- O2 Zr1 (Pbcn, no. 60): LAK calculated energy gap 4.95 eV; vs expt.: O2 Zr1 (phase not stated): band gap 5.7 eV (approximate)
- H6 Na2 Ni1 Pd1 (P-3m1, no. 164): GGA-PBEsol (remark: without LO-TO splitting) maximum zone-center phonon frequency (no LO-TO splitting) 1517 cm^-1
- Ba1 Ni1 O2 (Cmcm, no. 63), +2.4% biaxial strain parallel to (100), zero out-of-plane strain: AK13 (remark: doubtful) harmonic mean of the directional hole effective masses 1.930 m_0
- Bi1 K2 Li1 (Cmcm, no. 63): optPBE-vdW volume per atom 37.5 Å³ per atom
- C7H3F2N (P2_1/m, no. 11): rVV10 volume per atom 11.3 Å³ per atom; vs expt.: volume 11.80 Å³/atom (172 K, diffraction)
- Hf2SnGeO8 (I-4m2): HSE06+BSE index of refraction n at a wavelength of 589 nm accounting for electron-hole attraction 2.131
- Mg2 O6 Si1 Zr1 (R3, no. 146): RS-DDH calculated lowest direct band-gap energy E_dir 7.303 eV
- ordered Mg0.6Hg0.2Zn0.2S (R3m, no. 160), in the Cd3HgZnS5 lattice: r²SCAN calculated lowest direct band-gap energy E_dir 1.459 eV
- TiSTe (R-3m): rev-vdW-DF2 volume per atom 23.3 Å³ per atom
- ordered Ga0.625Al0.375Se0.625S0.375 (P3m1, no. 156), pressurized to 1.5 GPa: TASK electron effective mass 0.75 m_0
- 2H-MoTe2 (P6_3/mmc, no. 194), shear strain of +3% between the [11-20] and [0001] directions: LDA calculated energy gap 0.73 eV; vs expt.: unstrained MoTe2 (P63/mmc): band gap 1.0 eV (single crystal, resistivity versus temperature)
- LaCsSeTe (R3m): AM05 elastic stiffness c13 19.05 GPa, elastic stiffness c33 52.18 GPa, elastic stiffness c44 18.29 GPa, ν (Hill average) 0.260, longitudinal acoustic velocity (polycrystalline average) 3.205 km/s, shear sound speed (polycrystalline) 1.826 km/s
- F6 Mg1 Mo1 (P-31c, no. 163), -1.6% (0001) biaxial strain: PBEsol+DMFT largest paramagnetic-state d-shell local moment at long times 1.893 μB, largest equal-time local magnetic moment of any d shell 2.109 μB
- As4 Bi1 In8 N3 (P3m1, no. 156): LDA (remark: doubtful: it includes the strain energy of another functional's geometry) formation energy per atom 0.02 eV/atom
- Bi1 Ge1 S1 (C2/m, no. 12): r2SCAN+rVV10 mass per unit volume 6.455 g/cm³, average distance from each atom to its closest neighbor 2.425 Å, lattice parameter a 14.73 Å, b-axis lattice constant 3.343 Å, c-axis lattice parameter 7.130 Å, conventional unit cell angle β 113.2 °
- ordered Cd0.25Mg0.75S0.625Te0.375 (P3m1, no. 156), +1% (0001) biaxial strain: TASK calculated lowest direct band-gap energy E_dir 1.919 eV